{"compound": "CaAuPb(10-12) surface", "space_group": "P-6m2, hexagonal", "method": "DFT-r2SCAN", "E_surf [J/m²]": 0.8}
{"compound": "ScCu₄Al₈", "space_group": "I4/mmm, tetragonal", "method": "DFT-r2SCAN", "density [g/cm3]": 4.51, "ΔE vs. competing phases [meV atom⁻¹]": 17, "crystal binding energy relative to isolated atoms [eV per atom]": 4.02, "total density of states (TDOS) at EF [per eV per atom]": 0.28}
{"compound": "ThCr2Si2-type LaCo₂Si₂", "method": "DFT-PBE", "net spin moment [μ_B/atom]": 0.0}
{"compound": "Pb₃ZnP₅O₉N₅", "space_group": "P1, triclinic", "method": "DFT-r2SCAN", "net spin moment [μ_B/atom]": 0.0}
{"compound": "SrThN₂", "space_group": "R-3m, rhombohedral", "method": "DFT-r2SCAN", "formation enthalpy [eV per atom]": -1.5}
{"compound": "B2 ZrOs(1 0 0) surface", "method": "DFT-PBE", "work function φ [eV]": 3.5}
{"compound": "NbN", "space_group": "Fm-3m", "method": "r2SCAN+rVV10", "average volume per atom [Å3/atom]": 11, "observed": "volume 10.57 Å³/atom (diffraction)"}
{"compound": "DyAcSi", "space_group": "Pnma", "system": "(201) surface", "method": "DFT-r2SCAN", "E_surf [J/m²]": 0.9}
{"compound": "Mg2ZnI6", "space_group": "P-31m", "method": "DD-RSH-CAM with spin-orbit coupling", "offset of the lowest direct gap above the band gap calculated with DD-RSH-CAM [eV]": 0.14}
{"compound": "Ba₂Sc₂Cu₁₃", "space_group": "P-3m1, trigonal", "method": "DFT-r2SCAN", "formation enthalpy [eV per atom]": -0.1}
{"compound": "⅔ Sb + ⅓ As on Si(111)", "method": "VASP (HSE06)", "ionisation potential [eV]": 5.47, "χ [eV]": 4.30}
{"compound": "LaNi₂AsN", "space_group": "Cmcm, orthorhombic", "method": "DFT-r2SCAN", "average volume per atom [Å3/atom]": 15}
{"compound": "RbCoO₂", "space_group": "R-3m, rhombohedral", "method": "r2SCAN+rVV10", "net spin moment [μ_B/atom]": 0.0}
{"compound": "Pb2ScTaO6", "space_group": "R3", "system": "Tl on Pb's site", "method": "DFT-r2SCAN", "width of the acceptor-related luminescence band at room temperature [eV]": 0.60, "Huang-Rhys factor of the defect": 24.0}
{"compound": "MgSnI₄", "space_group": "P-3m1, trigonal", "method": "r2SCAN+rVV10", "average volume per atom [Å3/atom]": 37}
{"compound": "GaSe with 10^18 cadmium dopant atoms per cubic centimetre, synthesized at 900 °C with the anion share set to 1", "method": "VASP (PBEsol)", "log₁₀(p/cm⁻³)": 17.79, "acceptor ionization energy [eV]": 0.0635, "log10 of the compensating charge density in cm⁻³": 16.94, "chemical potential excess over saturation [eV]": -0.110}